{"compound": "Cu3PO4", "space_group": "P-3m1", "method": "rev-vdW-DF2", "formation energy from the elements [eV/atom]": -1.24}
{"compound": "ZrPtSi", "space_group": "Pnma", "method": "DFT-r2SCAN", "formation energy from the elements [eV/atom]": -1.24}
{"compound": "BaZrGeO5", "space_group": "C2/c", "method": "DFT-PBEsol", "formation energy from the elements [eV/atom]": -2.83}
{"compound": "Cd2Sn2Se3Te", "space_group": "Amm2", "method": "rVV10", "formation energy from the elements [eV/atom]": -0.31}
{"compound": "Cd2 Mg1 O5 Zn2", "space_group": "C2221, No. 20", "method": "DFT-r2SCAN", "formation energy from the elements [eV/atom]": -1.70}
{"compound": "C6H12N4O8Ge", "space_group": "P-1, No. 2", "method": "DFT-PBEsol", "remark": "doubtful: it includes the strain energy of another functional's geometry", "formation energy from the elements [eV/atom]": -0.37}
{"compound": "Sn3 Y1", "space_group": "I4/mmm, No. 139", "method": "DFT-r2SCAN", "formation energy from the elements [eV/atom]": -0.40, "experiment": "Sn3 Y1 (Pm-3m): formation enthalpy = -209.2 kJ/mol, or -0.5421 eV/atom (calorimetry)"}
{"compound": "C2 Cd1 Ge1 Zr4", "space_group": "P-6m2, No. 187", "method": "r2SCAN-L", "remark": "doubtful: it includes the strain energy of another functional's geometry", "formation energy from the elements [eV/atom]": -0.75}
{"compound": "CrRu2Ni9", "space_group": "P4/mmm", "method": "OFR2", "remark": "doubtful: it includes the strain energy of another functional's geometry", "formation energy from the elements [eV/atom]": 0.12}
{"compound": "Ge1 Li2 S4 Sn1", "space_group": "Cm, No. 8", "method": "SCAN+rVV10", "remark": "doubtful: it includes the strain energy of another functional's geometry", "formation energy from the elements [eV/atom]": -0.92}
{"compound": "C16H16N2Se4", "space_group": "P-1", "method": "HSE06+D3(BJ)", "remark": "doubtful: it includes the strain energy of another functional's geometry", "formation energy from the elements [eV/atom]": 0.06}
{"compound": "Cd1 Cs2 Mg1 P2", "space_group": "P-4m2, No. 115", "method": "DFT-PBEsol", "formation energy from the elements [eV/atom]": -0.52}
{"compound": "Co1 Ga5 La1 Ni1", "space_group": "C2/m, No. 12", "method": "DFT-PBEsol", "formation energy from the elements [eV/atom]": -0.53}
{"compound": "Cu1 Y1", "space_group": "Cmcm, No. 63", "method": "DFT-HSE06", "formation energy from the elements [eV/atom]": -0.25, "experiment": "Cu1 Y1 (Pm-3m): formation enthalpy = -39 kJ/mol"}
{"compound": "Ge1 V1 W1", "space_group": "P4/nmm, No. 129", "method": "DFT (LDA)", "remark": "doubtful: it includes the strain energy of another functional's geometry", "formation energy from the elements [eV/atom]": 0.00}
{"compound": "Co1 Ga4 La2 Ru3", "space_group": "P-4m2, No. 115", "method": "DFT-r2SCAN", "formation energy from the elements [eV/atom]": -0.45}
{"compound": "HgGe2O5", "space_group": "P-1", "method": "MACE-MPA-0+D3(BJ) (machine-learned potential)", "formation energy from the elements [eV/atom]": -1.50}
{"compound": "Ge1 O8 Pb2 Zn2", "space_group": "C2/m, No. 12", "method": "DFT-r2SCAN", "formation energy from the elements [eV/atom]": -1.26}
{"compound": "In2S2Se", "space_group": "R-3m", "method": "r2SCAN+D4", "formation energy from the elements [eV/atom]": -0.74}
{"compound": "Mo1 Rh5 Ru1 Ta1", "space_group": "Pmm2, No. 25", "method": "DFT (LDA)", "remark": "doubtful: it includes the strain energy of another functional's geometry", "formation energy from the elements [eV/atom]": -0.37}
{"compound": "HgPbSe", "space_group": "P3m1", "method": "DFT-HSE06", "remark": "doubtful: it includes the strain energy of another functional's geometry", "formation energy from the elements [eV/atom]": -0.28}
{"compound": "Bi1 Br2 I1", "space_group": "C2/m, No. 12", "method": "DFT-r2SCAN", "remark": "doubtful: it includes the strain energy of another functional's geometry", "formation energy from the elements [eV/atom]": -0.89}
{"compound": "VCrAs2", "space_group": "Pmc21", "method": "optB86b-vdW", "remark": "doubtful: it includes the strain energy of another functional's geometry", "formation energy from the elements [eV/atom]": -0.32}
{"compound": "Hg1 Pb3 Te4", "space_group": "P4/mmm, No. 123", "method": "PET-MAD-S 1.6 (machine-learned potential)", "formation energy from the elements [eV/atom]": -0.39}